Crystal; Symmetry; Case; Theory; Computed smallest valence-to-conduction band gap at the same k-point [eV]; measured
wurtzite ZnO; P63mc; (10-10) surface, 8.4 Å film; HSE06@PBE; 2.692; bulk ZnO (adamantine, P63mc): band gap = 3.3 eV (300 K)
HfS3 (hafnium trisulphide); P21/m, monoclinic; two-dimensional structure, N = 3 layers; PBE0@PBE; 2.727; HfS3 (monoclinic ZrSe3-type, P21/m): smallest direct gap = 2.3 eV (nanostructure, UV-vis-NIR absorption)
Ge3H; -; sheet, with Br for the outermost H; HSE06; 0.961; -
Cd2SeTe; Pmn21; (100) surface, 6.7 Å film; PBEsol+D3(BJ); 1.934; -
BiNaO2; C2/c, monoclinic; (001) facet, 7.2 Å slab; PBE; 1.367; -
Ga2Te3; Cc; -; HSE06@PBE; 1.352; -
hexagonal cadmium(II) telluride; P63mc, hexagonal; (10-10) facet, 3.9 Å slab; HSE06@PBE; 2.544; CdTe (P63mc): band gap = 1.47 eV (film, UV-Vis absorption)
SiCO4; C2221, orthorhombic; (110) facet, 9.0 Å slab; HSE06; 6.761; -